Simulation summary

Fe$_{3}$Ni$_{2}$ (Fmmm), +0.5% biaxial strain parallel to (001)
functional: rSCAN
total magnetic moment per atom: 1.9 μ_B/atom
experiment: unstrained Fe0.6Ni0.4 (alloy, Fm-3m): saturation moment per atom 1.78 μB (magnetisation)

KTlCr$_{2}$F$_{6}$ (Fm$\bar{3}$m), +3% biaxial strain parallel to (001)
functional: r2SCAN0
total magnetic moment per atom: 0.8 μ_B/atom

LaScNiO4 (I4mm)
functional: revTPSS
total magnetic moment per atom: 0.1 μ_B/atom

β-MnB, uniaxial [100] strain of +1%
functional: PBE
total magnetic moment per atom: 0.9 μ_B/atom
experiment: unstrained MnB (Pnma): saturation moment per atom 0.93 μB (VSM)

double perovskite Ba$_{2}$CaOsO$_{6}$
functional: TPSS
total magnetic moment per atom: 0.2 μ_B/atom

NdOBr (P4/nmm)
functional: PBEsol
remark: not the ground state
total magnetic moment per atom: 1.0 μ_B/atom

EuAu$_{2}$Sn (Fm$\bar{3}$m), +2.4% equibiaxial strain in (110), other strain components zero
functional: PBEsol
total magnetic moment per atom: 1.7 μ_B/atom

KAgCrF$_{6}$ (Imma)
functional: PBE+U
total magnetic moment per atom: 0.2 μ_B/atom